| Formula | Symmetry | Case | Functional | Remark | Result | observed |
|---|---|---|---|---|---|---|
| alpha-Zn2BaAs2 | - | - | vdW-DF-cx | - | formation energy -0.7 eV/atom | - |
| Be3Al2Si6O18 | P6/mcc | - | r²SCAN | - | lattice constant a 9.216 Å | a = 9.215, c = 9.192 Å (beryl) |
| AlNb2C MAX phase | - | - | SCAN | - | formation energy -0.6 eV/atom | - |
| thiospinel V2CuS4 | - | - | r²SCAN | - | lattice constant a 9.860 Å | a = 9.824 Å (spinel) |
| ZrCuCsS3 | Cmcm | - | RPBE | - | lattice constant a 3.856 Å; lattice constant b 16.065 Å; lattice constant c 9.980 Å | a = 3.781 Å (single crystal, 293 K, single-crystal X-ray diffraction, on the paper's own axes) |
| HfCs2F6 | P-3m1 | - | PBEsol | the highest polar mode's | TO phonon at Γ 461 cm⁻¹ | - |
| ZnBr2 | I41/acd | - | BLYP | it relaxed far from the starting structure | calculated least direct gap 3.32 eV | - |
| orthorhombic IrSi | - | - | HSE06+D3 | - | net magnetic moment 0.1 μB/atom | - |
| Mo5Ge3 | P63/mcm | - | BEEF-vdW | - | net magnetic moment 0.0 μB/atom | - |
| D023 HfAl3 | I4/mmm | - | r²SCAN+rVV10 | - | volume 17 Å³/atom | - |
| anatase TiO2 | - | - | B3LYP | - | volume 12 Å³/atom | volume = 11.35 Å³/atom (298 K, diffraction) |
| chalcopyrite InCuS2 | I-42d | - | BLYP | without LO-TO splitting | highest zone-center phonon frequency 279 cm-1 | highest zone-centre phonon = 328 cm⁻¹ (infrared spectroscopy) |
| naquite (FeSi) | - | - | B3LYP | - | isotropic shear modulus 106 GPa; isotropic Young's modulus 252 GPa; isotropic Poisson's ratio 0.190; elastic constant C11 253 GPa; elastic constant C12 77.0 GPa; elastic constant C13 77.0 GPa | shear modulus = 116.5 GPa (ultrasonic interferometry with synchrotron X-rays), Young's modulus = 310 GPa, C11 = 316.7 GPa (single crystal, 300 K), C12 = 112.9 GPa (single crystal, 292.8 K, ultrasonic pulse-echo) |
| CrCl2 | Pnnm | - | r²SCAN-L | - | lattice constant a 6.027 Å; lattice constant b 6.776 Å; lattice constant c 3.431 Å | a = 6.621, b = 5.957, c = 3.48 Å (diffraction, on the paper's own axes) |
| In2Na2SiS6 | Cc | at the r²SCAN equilibrium geometry | r²SCANh | - | calculated band gap 3.5 eV | band gap = 3.27 eV (monoclinic) |
| Rb4GeP4S12 | C2/c | r2SCAN+rVV10 optimized structure | DD-r²SCANH with spin-orbit coupling | - | calculated least direct gap 4.13 eV | - |
| LiClO4 | Pnma | - | r²SCANh | - | formation energy -0.6 eV/atom | formation enthalpy = -382.2 kJ/mol (298 K) |
| HoPO4 | I41/amd | - | B3LYP | - | isotropic shear modulus 67.8 GPa; isotropic Young's modulus 176 GPa; isotropic Poisson's ratio 0.298; elastic constant C11 266 GPa; elastic constant C12 27.6 GPa; elastic constant C13 97.4 GPa | Young's modulus = 170 GPa (polycrystal, 98% dense), Poisson's ratio = 0.299 (polycrystal, 98% dense) |
| santarosaite (CuB2O4) | - | - | PBE+D3 | of the electrons alone, at long wavelengths | refractive index 2.22; birefringence 0.189 | refractive index = 1.75 (at 589 nm), size of the birefringence = 0.0031 (at 800 nm, 293 K, static birefringence at the 1.55 eV probe energy) |
| kesterite-type ZnCu2GeSe4 | - | - | revPBE | - | formation energy -0.3 eV/atom | - |
| lorándite TlAsS2 | - | - | rev-vdW-DF2 | - | calculated least direct gap 1.54 eV | band gap = 2.25 eV (lorandite, single crystal, polarized optical spectroscopy) |
| Ni3S2 | R32 | - | r²SCAN | - | longitudinal speed of sound 6.05 km/s; transverse speed of sound 3.20 km/s; Debye temperature 450 K | - |
| terbium iron garnet (Fe5Tb3O12) | - | - | r²SCAN+U | - | bulk modulus 168 GPa | - |
| Heusler AlTiNi2 | - | - | vdW-DF-cx | - | formation energy -0.6 eV/atom | - |